[DFT-r2SCAN] ordered Zr0.5Ti0.5B in Pmn21, orthorhombic: net magnetic moment = 0.00 μB per atom
[r2SCAN+U] O3-sodium chromium oxide: calculated band gap = 3.39 eV
[DFT-r2SCAN] LaSi in Cmcm (remark: the magnetic order is undecided): largest atomic moment = 0.07 μB, magnetisation = 0.03 T, size of the spin polarisation at Fermi level = 0.0 %, lead of parallel spins over the best other order = 1 meV per magnetic atom
[DFT-r2SCAN] CsF3Fe in P4/mmm, tetragonal: density = 5.27 g/cm³, energy above competing phases = 62 meV/atom, cohesive energy = 4.23 eV/atom
[DFT-r2SCAN] CuNaO4Pd in P2/m, monoclinic: share of O p in the states at the Fermi level = 59 %
[DFT-r2SCAN] MnRb4Se3 in P63/mmc, hexagonal: volume = 44.6 Å³ per atom
[r2SCAN+rVV10] As3Sn4 in R-3m, rhombohedral: density = 6.66 g/cm³, energy above competing phases = -11 meV/atom, cohesive energy = 3.38 eV/atom, states at Fermi level = 0.26 per eV per atom
[DFT-HSE06] manganese(II) chromate in I41md, tetragonal: band gap by HSE06 = 1.04 eV
[r2SCAN+U] Mn3O9Sr4 in Imm2, orthorhombic: calculated band gap = 1.85 eV
[DFT-r2SCAN] AuF4Rb2 in I4/mmm, tetragonal: net magnetic moment = 0.14 μB per atom
[DFT-PBE] Mg2NbNi3Sb3 in I-4m2, tetragonal: volume = 18.6 Å³ per atom
[DFT-r2SCAN] BaPt2Sb2 in P4/nmm, tetragonal: calculated band gap = 0.00 eV [measured: band gap 0 eV (CaBe2Ge2 type, a metal, no gap)]
[DFT-PBE] bismuthyl fluoride in P3121, trigonal: volume = 16.4 Å³ per atom [measured: BiOF (P4/nmm): volume 14.66 Å³/atom (diffraction)]
[DFT-PBE] Ir2La5Sn in I4/mcm, tetragonal: density = 8.45 g/cm³, energy above competing phases = -20 meV/atom, cohesive energy = 5.57 eV/atom, states at Fermi level = 0.98 per eV per atom
[r2SCAN+rVV10] KAuBr4 in P21/c: net magnetic moment = 0.00 μB per atom
[r2SCAN+U] AsCoHO5Sr in P212121, orthorhombic: density = 4.72 g/cm³, energy above competing phases = -27 meV/atom